DFT results

SevenNet-l3i5 (machine-learned potential) run on Fe2NiPtB4 (space group Pm) finished: V/N = 9.0 A^3/atom
PET-OMat-S (machine-learned potential) run on InSbNAs (space group P3m1) finished: elastic modulus C44 = 19.35 GPa, νH = 0.410, longitudinal sound speed in the polycrystalline material = 3.608 km/s, vt (polycrystal) = 1.409 km/s, Debye temperature derived from elastic moduli = 166.3 K
DFT-PBE run on Ca2BiNbO6 (space group P4/mmm) (remark: doubtful) finished: electronic density of states near the Fermi level (within about 0.2 eV) = 0.143 states/eV per atom
DFT (r2SCAN) run on CoAs (space group P63mc) (remark: doubtful) finished: K0 = 109 GPa; vs expt.: CoAs (MnP-type orthorhombic, Pnma): bulk modulus = 123 GPa (high-pressure diffraction)
HSE06@PBE run on wurtzite MgTe (space group P63mc) finished: calculated band gap = 3.28 eV; vs expt.: band gap = 3.49 eV (β, wurtzite, direct)
SevenNet-l3i5 (machine-learned potential) run on SnWO5 (space group Pm), -3.6% uniaxial strain along [001], other dimensions held finished: strain energy = 10.55 meV per atom, σ_uniaxial (tensile > 0) = -6.693 GPa
DFT (LDA) run on Ge5C3 (space group P3m1), at 12 GPa finished: calculated band gap = 0.00 eV
SevenNet-l3i5 (machine-learned potential) run on m-HfO2, +3% uniaxial strain along [100] finished: V/N = 11.8 A^3/atom; vs expt.: unstrained HfO2 (P21/c): volume = 11.53 Å³/atom (diffraction)
DFT-PBEsol run on SnPb3Te4 (space group R3m) (remark: without LO-TO splitting) finished: highest-frequency Γ mode without LO–TO splitting = 85 1/cm; vs expt.: Sn0.25Pb0.75Te (alloy, Fm-3m): highest zone-centre phonon = 35.7 cm⁻¹ (film, 300 K, infrared reflectivity)
PET-MAD-S 1.6 (machine-learned potential) run on AgAu3Se2 (space group R-3m) finished: frequency of the lowest Γ-point optical mode (negative values denote imaginary frequencies) = 20.86 1/cm
DFT-PBEsol run on Tl2PbO3 (space group Cmcm) finished: heat of formation = -0.66 eV/atom
DFT (LDA) run on Ti2Nb3N5 (space group P-6m2), -0.8% biaxial strain in the (0001) plane finished: electronic density of states near the Fermi level (within about 0.2 eV) = 0.478 states/eV per atom, strain energy = 3.181 meV per atom, avg. in-plane stress (+ = tension) = -6.151 GPa